Simulation summary

When Sn2SSe [R-3m] is calculated with DFT (PBEsol), the cell volume per atom is 25 Å³/atom.
When monoclinic sodium chromium oxide NaCrO$_2$ [C2/m, monoclinic] ((001) in-plane biaxial strain of -4.5%, no out-of-plane cell relaxation) is calculated with DFT (LDA), the computed band gap is 1.1 eV.
When tetragonal intermetallic Pt$_2$Cu$_3$Al$_5$ [P4/mmm, tetragonal] is calculated with EAM (force field) (remark: doubtful: it relaxed to a cell whose proportions differ from the given one's by over 8%), the cell volume per atom is 15 Å³/atom.
We ran DFT (LDA) on half-Heusler PdScSb and found that its hole effective mass m$_h$* harmonically averaged over directions is 0.308 mₑ.
When monoclinic platinum cobalt nickel silicide Pt$_2$CoNiSi$_4$ [Pm, monoclinic] (cell parameters taken from Pt$_2$PdNiSi$_4$) is calculated with DFT (PBEsol), the N(E) within ~0.2 eV of E$_F$ is 0.307 states/eV per atom.
When Sn4SSeTe2 [No. 10] is calculated with DFT (PBE), the length of lattice vector a is 7.525 Å, the cell length b is 4.364 Å, the unit-cell parameter c is 7.557 Å, the density is 5.972 g/cm^3, the mean nearest-neighbour distance is 3.026 Å and the angle β between the conventional lattice vectors a and c is 109.5 degrees.
We ran SevenNet-0 (machine-learned potential) on α-Si$_3$N$_4$ [P31c, trigonal] (under biaxial strain of -1.5% in the (10$\bar{1}$0) plane) and found that its E(ε) − E(0) is 6.847 meV atom⁻¹ and its half-trace of the in-plane stress tensor (compression negative) is -6.976 GPa.
When orthorhombic tungsten rhenium oxide W$_2$ReO$_9$ [Cmmm, orthorhombic] is calculated with DFT (PBE) (remark: doubtful: it includes the strain energy of another functional's geometry), the E$_f$ is -2.1 eV/atom.
We ran DFT (PBE) on monoclinic La$_3$Cs$_3$Si$_2$I$_4$ [Cc, monoclinic] and found that its minimum first-shell coordination distance d$_{min}$ of I is 3.266 Å and its maximum first-shell bond length around iodine is 3.820 Å.
When hexagonal intermetallic IrCo$_7$ [P$\bar{6}$m2, hexagonal] (under biaxial strain of +3% in the (0001) plane) is calculated with DFT (PBE), the net spin moment is 1.5 Bohr magnetons per atom.
We ran DFT (PBEsol) on Sc2In2GaN5 [Cm] (+3% shear strain between [100] and [010]) and found that its hole effective mass m$_h$* harmonically averaged over directions is 0.479 mₑ, its E(ε) − E(0) is 2.165 meV atom⁻¹ and its shearing stress is 1.985 GPa.
We ran DFT (r2SCAN) on AgAlS2 [P3m1] (+1% uniaxial strain along [1-100]) and found that its cell volume per atom is 18 Å³/atom. When unstrained AgAlS2 (P3m1) is measured, the volume is 18.14 Å³/atom (diffraction).
We ran DFT (r2SCAN) on cubic intermetallic MgLi$_2$ [Fd$\bar{3}$m, cubic] ((001) in-plane biaxial strain of +2%, no out-of-plane cell relaxation) (remark: without LO-TO splitting) and found that its highest phonon wavenumber at q = 0 (without LO–TO splitting) is 482 cm-1.
We ran DFT (PBEsol) on PbSi3C4 [R3m] and found that its E$_f$ is 1.1 eV/atom.
When cubic ordered Hf$_{0.25}$Zr$_{0.75}$N [Pm$\bar{3}$m, cubic] is calculated with SevenNet-0 (machine-learned potential), the lowest q = 0 optical phonon frequency ν$_{opt}$ (minus sign if imaginary) is 50.65 cm-1.
When tetragonal CaAg$_2$NI [P4/mmm, tetragonal] is calculated with optB86b-vdW (remark: doubtful), the cell volume per atom is 20 Å³/atom.
We ran DFT (LDA) on monoclinic In$_4$PAs$_2$Sb [Pm, monoclinic] (under biaxial strain of -1.5% in the (001) plane) and found that its computed band gap is 0.0 eV.
We ran DFT (r2SCAN) on CdSO4 [F-43m, No. 216] (at 1.5 gigapascals) and found that its length of lattice vector a is 8.244 Å, its density is 2.471 g/cm^3, its mean nearest-neighbour distance is 1.567 Å and its mean bond length between the Cd site and its 4 nearest neighbours is 2.111 Å. As measured, CdSO4 (orthorhombic, Pmn21) at ambient pressure has a density of 4.69 g/cm³ (298 K).
When tetragonal Sn$_2$CSi [P$\bar{4}$m2, tetragonal] is calculated with DFT (PBE) (remark: doubtful), the N(E) within ~0.2 eV of E$_F$ is 0.098 states/eV per atom.
When L10 PtCo [P4/mmm] is calculated with revTPSS (remark: not the ground state), the net spin moment is 0.0 Bohr magnetons per atom. Experimentally, it has a net moment of 1.2 μB/atom.
We ran DFT (PBE) on an isolated sheet of hafnium zirconium tin sulfide HfZrSn$_4$S$_{12}$ (uniaxially strained by +4% along a shortest lattice vector) (remark: doubtful) and found that its hole effective mass m$_h$* harmonically averaged over directions is 0.695 mₑ.
We ran DFT (PBEsol) on tetragonal tungsten oxide WO$_3$ [P$\bar{4}$2$_1$m, tetragonal] and found that its cell volume per atom is 14 Å³/atom. In the lab, WO3 (P21/c) shows a volume of 13.24 Å³/atom (diffraction).
We ran GFN1-xTB (tight binding) on cubic intermetallic LiAg$_7$ [Fm$\bar{3}$m, cubic] and found that its incompressibility is 94 GPa.
When bcc Fe [Im-3m] is calculated with revTPSS, the c$_{12}$ is 176.2 GPa, the c$_{44}$ is 118.6 GPa, the largest local magnetic moment (spin contribution) is 2.122 μ_B, the VRH Poisson's ratio is 0.309, the polycrystalline longitudinal sound velocity is 6.499 km/s and the transverse elastic wave velocity in the polycrystal is 3.416 km/s. Measurements on it find a C12 of 135 GPa (single crystal, 293 K), a C44 of 116 GPa (α, 298 K), an ordered moment of 2.2 μB (for Fe, polarized neutron diffraction), a Poisson's ratio of 0.28 (welded), a longitudinal speed of sound of 5950 m/s (293 K) and a transverse speed of sound of 3.22 km/s (soft iron).
When monoclinic intermetallic Ni$_3$Ag$_3$Sn$_2$ [Pm, monoclinic] (under biaxial strain of +3.6% in the (001) plane) is calculated with DFT (r2SCAN), the cell volume per atom is 16 Å³/atom.
We ran DFT (PBEsol) on hexagonal intermetallic YCo$_5$ [P6/mmm, hexagonal] (under biaxial strain of +0.75% in the (0001) plane) and found that its strain component in the direction normal to (0001) is -0.585 %.
When cubic lutetium rhodium carbide LuRh$_3$C [Pm$\bar{3}$m, cubic] is calculated with revPBE+U, the cell volume per atom is 14 Å³/atom.
We ran TPSS on α-CsSnI3 [Pm-3m] and found that its cell volume per atom is 50 Å³/atom. Measurements on CsSnI3 (Pnma) find a volume of 43.59 Å³/atom (300 K, diffraction).
We ran DFT (PBE) on tetragonal In$_2$NAs [P$\bar{4}$m2, tetragonal] (P = 4 GPa) and found that its cell volume per atom is 21 Å³/atom.
When VTaCSi [R3m] is calculated with DFT (LDA), the cell volume per atom is 12 Å³/atom.
When monoclinic Si$_2$CO$_6$ [C2, monoclinic] is calculated with DFT (PBEsol), the G$_{VRH}$ is 62.79 GPa, the Hill-averaged Young's modulus is 149.7 GPa, the VRH Poisson's ratio is 0.192, the polycrystalline longitudinal sound velocity is 7.492 km/s and the transverse elastic wave velocity in the polycrystal is 4.626 km/s.
When monoclinic tantalum platinum nickel silicide TaPtNi$_2$Si$_4$ [Pm, monoclinic] is calculated with DFT (PBEsol), the E$_f$ is -0.4 eV/atom.